First-principles data

Compound & Space group & Case & expt. & Method & Remark & Result \\
\hline
Pb4SnSe5 & I4/mmm & - & Pb0.8Sn0.2Se (alloy, Fm-3m): highest zone-centre phonon 49 cm⁻¹ (film, 300 K, infrared reflectance) & PET-OMat-S (machine-learned potential) & without LO-TO splitting & highest Γ-point phonon frequency 138 cm-1 \\
CdAs & - & (010) film, about 8 Å thick, with Bi for the outermost As & - & PBE & - & CBM depth below vacuum 3.8 eV \\
Ge$_{2}$O$_{8}$TaY & I$\bar{4}$ & - & - & vdW-DF-C09 & doubtful & orientationally averaged effective hole mass (harmonic average) 1.536 m₀ \\
ordered Zr$_{0.8}$Ti$_{0.2}$C & C2/m & (100) surface, 19.0 Å thick film & - & PBE & - & average DOS within approximately ±0.2 eV of the Fermi level 0.304 states/eV per atom \\
Al$_{5}$As$_{6}$Ga$_{3}$Sb$_{2}$ & Cm & - & - & PBEsol & doubtful: it includes the strain energy of another functional's geometry & energy of mixing ΔE$_{mix}$ (reference states: Ga$_{3}$Al$_{5}$Sb$_{8}$ and Ga$_{3}$Al$_{5}$As$_{8}$, both in space group Cm) 14.12 meV atom⁻¹ \\
AlGaNiPd & P4mm & - & - & PET-OMat-S (machine-learned potential) & - & arithmetic mean of the Voigt and Reuss shear moduli 45.07 GPa; Hill-averaged Young's modulus 122.4 GPa; C$_{11}$ 177.0 GPa; C$_{12}$ 124.6 GPa; C$_{13}$ 130.0 GPa; C$_{33}$ 170.3 GPa \\
alpha-GeSe & Pnma & 2D sheet, layer count 1 & - & GLLB-SC & doubtful & electron effective mass m* 0.19 m₀ \\
Al$_{4}$CuRu & R$\bar{3}$m & Va$_\text{Cu}^{×}$ defect, 24 atoms per supercell & - & rev-vdW-DF2 & - & average DOS within approximately ±0.4 eV of the Fermi level 0.388 states/eV per atom \\
BiIn & P4/nmm & (100) surface, 4.9 Å thick film & - & PBEsol & doubtful & E$_{vac}$ − E$_{F}$ 4.1 eV \\
BGaP$_{2}$ & P$\bar{4}$m2 & (100) surface, 8.8 Å thick film & - & PBE & - & E$_{vac}$ − E$_{F}$ 4.8 eV \\
4H-BaRuO3 & P63/mmc & In substituting for Ru, 1 in 8 & - & PBEsol & - & ΔE$_{sub}$ -0.5 eV \\
Cd5S4Se & Imm2 & (100) surface, 6.2 Å film & - & PBE & - & CBM depth below vacuum 4.0 eV \\
C$_{2}$Ge$_{2}$Si$_{3}$Sn & Pm & P$_\text{C}$ defect (next to 3 Si and 1 Sn), x_P = 25% & - & r2SCAN & - & average DOS within approximately ±0.4 eV of the Fermi level 0.139 states/eV per atom \\
OSb$_{2}$Te$_{2}$ & C2/m & - & - & PBE+D3(BJ) & - & V/N 26 Å³ per atom \\
VOCl & Pmmn & sheet, 1 layer & - & LDA & - & E$_{vac}$ − E$_{F}$ 5.5 eV \\
Al$_{6}$As$_{3}$P$_{2}$Sb & Cm & - & - & HSE06@PBE & - & calculated E$_{g}$ 1.9 eV \\